According to SCAN, trigonal In3PAs2 (P3m1, No. 156) has a calculated electronic band gap of 0.15 eV. Experiment gives In3PAs2 (alloy, F-43m) a band gap of 0.7 eV (0 K, transmission edge and photoluminescence). At the Stillinger-Weber (force field) level, tetragonal ordered ZnSe0.8Te0.2 (I-4m2, No. 119) (+2% biaxial strain in the (100) plane) shows an energy difference ΔE with respect to the unstrained lattice of 7.451 meV atom⁻¹ and a direction-averaged in-plane stress σip (positive for tension) of 2.433 GPa. According to PBEsol, tetragonal hafnium monosulfide (HfS) (I4_1md, No. 109) (-3% biaxial strain in the (001) plane) has a softest optical mode frequency at q = 0 (negative if unstable) of 130.3 1/cm. According to PBEsol, orthorhombic Ca4Bi6O13 (Amm2, No. 38) has a harmonic mean of the directional hole effective masses of 1.125 m₀, a Voigt–Reuss–Hill shear modulus of 28.04 GPa, a Hill-averaged Young's modulus of 73.53 GPa, a Poisson's ratio (Hill) of 0.311 and a longitudinal wave speed cL in a polycrystal of 3.737 km/s. At the HISS level, rhombohedral HgSnS2 (R-3m, No. 166) shows a calculated electronic band gap of 0.00 eV. According to PBEsol, GaY2Ag (Fm-3m) has an electronic DOS in a window of about ±0.2 eV centered on the Fermi energy of 0.838 states/eV per atom, an average Fermi velocity of 2.416 10⁵ m/s, a Voigt–Reuss–Hill shear modulus of 33.35 GPa, a Hill-averaged Young's modulus of 87.05 GPa, a single-crystal elastic constant C11 of 106.2 GPa and a single-crystal elastic constant C12 of 58.53 GPa. According to HSE06, tetragonal SrB2C2 (I4/mcm, No. 140) has a calculated electronic band gap of 0.86 eV. At the PBEsol level, monoclinic Na2AgTiF7 (Cm, No. 8) (remark: doubtful: the cell and its end members may not have kept one structure) shows an E_mix (ref. Ag3TiF7 and Na3TiF7, both R3m) of 9.186 meV atom⁻¹. At the LDA level, AgCuN2 (C2/m) shows a calculated electronic band gap of 0.00 eV. According to HSE06, MoTi (Pm-3m) has a mean atomic volume of 15.5 Å^3/atom. According to PBEsol, Pt2IBr3 (P1) (-3% biaxial strain in the (001) plane) has an energy difference ΔE with respect to the unstrained lattice of 3.372 meV atom⁻¹ and a direction-averaged in-plane stress σip (positive for tension) of -0.648 GPa. According to PBEsol, hexagonal YZrIn (P6_3/mmc, No. 194) (remark: without LO-TO splitting) has a highest phonon wavenumber at q = 0 (without LO–TO splitting) of 180 1/cm. At the PET-OMat-S (machine-learned potential) level, monoclinic ordered In0.5Ga0.5As0.25P0.75 (Pm, No. 6) shows a ΔHf of -0.30 eV per atom. At the PBEsol level, monoclinic OsRuSe4 (P2_1/c, No. 14) shows a K0 of 171 GPa. At the HSE06 level, rhombohedral LaTaC2 (R-3m, No. 166) shows a calculated electronic band gap of 0.00 eV. At the PET-OMat-S (machine-learned potential) level, tetragonal Sc3RuAg2 (P4/mmm, No. 123) shows a mean atomic volume of 19.0 Å^3/atom. According to PBEsol, tetragonal CsSr2SbO (P4/mmm, No. 123) (remark: without LO-TO splitting) has a highest phonon wavenumber at q = 0 (without LO–TO splitting) of 316 1/cm. According to Stillinger-Weber (force field), tetragonal ordered ZnSe0.4Te0.6 (I-4m2, No. 119) has a Voigt–Reuss–Hill shear modulus of 29.04 GPa, a Hill-averaged Young's modulus of 76.56 GPa, a single-crystal elastic constant C11 of 116.6 GPa, a single-crystal elastic constant C12 of 44.57 GPa, a single-crystal elastic constant C13 of 53.95 GPa and a single-crystal elastic constant C33 of 94.91 GPa. According to optB88-vdW, BiSbTe2I2 (Pm) has a harmonic mean of the directional hole effective masses of 0.664 m₀, a Voigt–Reuss–Hill shear modulus of 11.52 GPa, a Hill-averaged Young's modulus of 29.19 GPa and a Poisson's ratio (Hill) of 0.267. At the LDA level, tetragonal bismuth oxyselenide (Bi2O2Se) (I4/mmm, No. 139) (+2% biaxial strain in the (100) plane) shows an energy difference ΔE with respect to the unstrained lattice of 6.720 meV atom⁻¹ and a direction-averaged in-plane stress σip (positive for tension) of 2.885 GPa. At the HSE06 level, SrAu2In5 (C2/m) shows a calculated electronic band gap of 0.00 eV. According to PBEsol, Zr2CoNi (P21/m) (+1% biaxial strain in the (001) plane, other dimensions held) (remark: without LO-TO splitting) has a highest phonon wavenumber at q = 0 (without LO–TO splitting) of 212 1/cm. According to PBEsol, tetragonal Ti3In (I4/mmm, No. 139) (remark: doubtful) has a bulk resistivity × MFP, c direction of 38.64 10⁻¹⁶ Ω m². At the r2SCAN level, cubic V3Se (Pm-3n, No. 223) shows a softest optical mode frequency at q = 0 (negative if unstable) of 150.9 1/cm.